1. Ag6Si [P4/mmm]: AM05 V/N 17.3 Å³ per atom
2. orthorhombic Sc5Sb [Cmmm, #65]: MACE-MPA-0 (machine-learned potential) B_0 58 GPa
3. trigonal Nb2Ta4Mo3 [P-3m1, #164]: AM05 D(E) averaged from about 0.2 eV below to about 0.2 eV above E_F 0.900 states/eV per atom
4. C6H6S6 [P21/c]: r2SCAN+D4 V/N 13.4 Å³ per atom [experiment: volume 14.51 Å³/atom (293 K, diffraction)]
5. trigonal ordered W0.5Mo0.5Si2C3 [P3m1, #156]: PBEsol D(E) averaged from about 0.4 eV below to about 0.4 eV above E_F 0.320 states/eV per atom
6. orthorhombic SrAg3 [Pnma, #62]: SOGGA V/N 22.4 Å³ per atom
7. monoclinic Sc3SiSe2 [C2/m, #12], C2/m order: r2SCAN V/N 20.6 Å³ per atom
8. KLaSn2O6 [P4/mmm]: r2SCAN cell length a 4.055 Å, c lattice constant 8.167 Å, ρ 6.325 g/cm3, nearest-neighbor distance averaged over all atoms 2.186 Å, min. O–1NN distance 2.006 Å, d_max from O to its first coordination shell 2.077 Å
9. monoclinic ordered Ba0.5Sr0.5Ca2P2 [C2/m, #12]: AM05 calculated minimum direct energy gap 1.620 eV
10. trigonal ordered Mg0.25Hg0.75Se0.25Te0.75 [P3m1, #156]: PET-MAD-S 1.6 (machine-learned potential) polycrystalline shear modulus in the Voigt-Reuss-Hill approximation 11.41 GPa, E_VRH 31.20 GPa, C11 54.94 GPa, C12 33.34 GPa, C13 26.82 GPa, C33 68.51 GPa
11. KSeO4 [P-1]: r2SCAN V/N 17.0 Å³ per atom
12. hexagonal BaLi2Si [P63/mmc, #194]: r2SCAN E_f -0.31 eV atom⁻¹
13. monoclinic Mn2Co2Al7 [C2/m, #12]: MACE-MPA-0 (machine-learned potential) polycrystalline shear modulus in the Voigt-Reuss-Hill approximation 62.64 GPa, E_VRH 159.4 GPa, Poisson's ratio ν_H in the Hill approximation 0.273, longitudinal sound velocity v_l (polycrystalline) 6.537 km s⁻¹, polycrystalline shear wave velocity 3.654 km s⁻¹, elastic-constant Debye temperature T_D 509.8 K
14. rhombohedral Sn3Si4Ge7 [R3m, #160], R3m order with 43% unlike pairs: PBEsol V/N 24.2 Å³ per atom
15. rhombohedral MnBi2FeO6 [R-3, #148]: MACE-MPA-0 (machine-learned potential) wavenumber of the lowest-lying optical phonon at the Brillouin zone centre (negative if imaginary) 100.8 cm-1
16. orthorhombic RhRu5 [Cmmm, #65]: PBEsol D(E) averaged from about 0.2 eV below to about 0.2 eV above E_F 1.022 states/eV per atom, polycrystalline shear modulus in the Voigt-Reuss-Hill approximation 212.2 GPa, E_VRH 525.6 GPa, Poisson's ratio ν_H in the Hill approximation 0.238, longitudinal sound velocity v_l (polycrystalline) 7.009 km s⁻¹, polycrystalline shear wave velocity 4.108 km s⁻¹